Computed values

HSE06 gives cristobalite-type germanium dioxide [P4$_{1}$2$_{1}$2] a bulk modulus of 19 GPa. As measured, GeO2 (amorphous) has a bulk modulus of 23.9 GPa.
PBEsol predicts that RbK2Cu3Sb2 [R-3m] has a formation energy of -0.18 eV/atom.
rVV10 predicts that monoclinic C$_{4}$O$_{2}$Se$_{4}$ [P2$_{1}$/c] (-0.75% equibiaxial strain in (010)) has an electron effective mass of 1.67 m_e.
PET-OMat-S (machine-learned potential) gives monoclinic Ir$_{3}$Se$_{2}$Te$_{4}$ [C2/m] (-1.5% [100] uniaxial strain) an energy relative to the unstrained cell of 2.209 meV/atom and a uniaxial stress, positive in tension of -2.019 GPa.
MACE-MPA-0 (machine-learned potential) gives orthorhombic VTiTaGe$_{3}$ [Imm2] a volume of 16.8 Å³/atom.
r2SCAN gives orthorhombic Au$_{4}$SnGeSb$_{2}$ [Cmmm] a volume of 22.2 Å³/atom.
HSE06+D3 predicts that C18H4F4N4S4 [P-1] has a calculated smallest direct gap of 2.307 eV and a hole mass (harmonic mean over directions) of 2.930 m_e.
PBEsol gives tetragonal BaRuO$_{4}$ [I4$_{1}$/a] (remark: not the ground state) a calculated band gap of 0.19 eV.
QSGW predicts that cubic KBaP [F$\bar{4}$3m] (+2.4% equibiaxial strain in (110)) has a calculated smallest direct gap of 2.487 eV.
PBEsol predicts that cubic ErAl$_{2}$ (erbium dialuminide) [Fd$\bar{3}$m] (+2.4% equibiaxial strain in (001)) has a volume of 20.4 Å³/atom.
r2SCAN+D3(BJ) gives triclinic HfPtS$_{4}$ [P1] (under 6 GPa) a lattice constant a of 6.443 Å, a lattice constant b of 6.774 Å, a lattice constant c of 10.66 Å, a density of 7.557 g/cm³, a mean distance to the nearest neighbour of 2.406 Å and a shortest distance from Hf to its first shell of neighbours of 2.428 Å.
MACE-MPA-0 (machine-learned potential) gives monoclinic Ni$_{5}$Co$_{2}$Ag$_{4}$ [Cm] a formation energy of 0.27 eV/atom.
PBEsol predicts that hexagonal MgFe$_{6}$As$_{4}$ [P$\bar{6}$m2] has a volume of 12.8 Å³/atom.
PBEsol gives hexagonal Ta$_{6}$FeSb$_{2}$ [P$\bar{6}$2m] (remark: without LO-TO splitting) a highest zone-center phonon of 259 cm-1.
r2SCAN gives monoclinic AgCu$_{2}$AsSe$_{3}$S [Cm] a volume of 21.9 Å³/atom.
PET-OMat-S+D3(BJ) (machine-learned potential) predicts that HP1-silicon disulfide (strained +2.4% in shear between [010] and [100]) has an energy relative to the unstrained cell of 0.428 meV/atom and a shear stress of 0.256 GPa.
PBEsol gives CdTiSeO6 [P-31c] a hole mass (harmonic mean over directions) of 1.490 m_e, a shear modulus (Hill average) of 50.38 GPa, a Young's modulus (Hill average) of 133.9 GPa, an elastic constant C11 of 270.7 GPa and an elastic constant C12 of 150.0 GPa.
optB86b-vdW predicts that MnSO4 [Cmcm] (-3.6% biaxial strain in the (001) plane, other dimensions held) has a magnetic moment of 0.83 μB/atom.
HSE06 gives YN2 [Fm-3m] a calculated band gap of 0.00 eV.
LDA gives triclinic Tl$_{2}$AuI$_{3}$Br$_{2}$ [P$\bar{1}$] a calculated band gap of 0.23 eV.
r2SCAN-L predicts that orthorhombic ZrTa$_{2}$Ti$_{3}$Ge$_{2}$Si [Amm2] has a reflectance at 589 nm of 60.56 %, a refractive index at 589 nm of 2.833, an extinction coefficient at 589 nm of 3.747, a refractive index at 193 nm of 2.080 and an extinction coefficient at 193 nm of 2.345.
MS-B86bl predicts that TaTiCo3Cu [R3m] (+2.4% uniaxial strain along [0001], other dimensions held) has a density of states within about 0.2 eV of the Fermi level of 1.175 states/eV per atom.
PBEsol gives monoclinic Sc$_{3}$InGa$_{2}$Al$_{4}$Sb$_{10}$ [C2] a hole mass (harmonic mean over directions) of 0.497 m_e.
TM predicts that cubic ZrGa$_{12}$ [Fm$\bar{3}$m] has a formation energy of 0.31 eV/atom.
MACE-MPA-0 (machine-learned potential) gives Rh3Ru5 [P2/m] (at 4 GPa) a volume of 13.9 Å³/atom.
PBEsol gives trigonal Sc$_{3}$PBi$_{2}$ [P$\bar{3}$m1] a volume of 23.2 Å³/atom.
HSE06 gives monoclinic Ba$_{2}$BiNbO$_{6}$ [C2/m] a calculated smallest direct gap of 3.114 eV. Measurements on Ba2BiNbO6 (double perovskite, R-3) find a smallest direct gap of 3.24 eV (film, UV-vis transmission and reflection).
TASK predicts that LiSe [Cmce] has an electron effective mass of 0.65 m_e.
rev-vdW-DF2 predicts that hexagonal PbS (lead sulfide) [P6$_{3}$mc] (-2% equibiaxial strain in (0001)) has a hole mass (harmonic mean over directions) of 0.234 m_e, an energy relative to the unstrained cell of 3.968 meV/atom and a mean in-plane stress, positive in tension of -1.060 GPa. Measurements on unstrained PbS (Fm-3m) find a hole mass of 0.1 m_e.
DD-r2SCANH gives Ca3Sc2O6 [I4/mmm] (on the lattice of Ca3Al2O6) a calculated band gap of 5.64 eV.
r2SCAN predicts that monoclinic IrMn$_{3}$Ag$_{2}$ [Pm] has a formation energy of -0.05 eV/atom.
BEEF-vdW predicts that Ba2AuAg3Pb4 [P-4m2] has a formation energy of -0.30 eV/atom.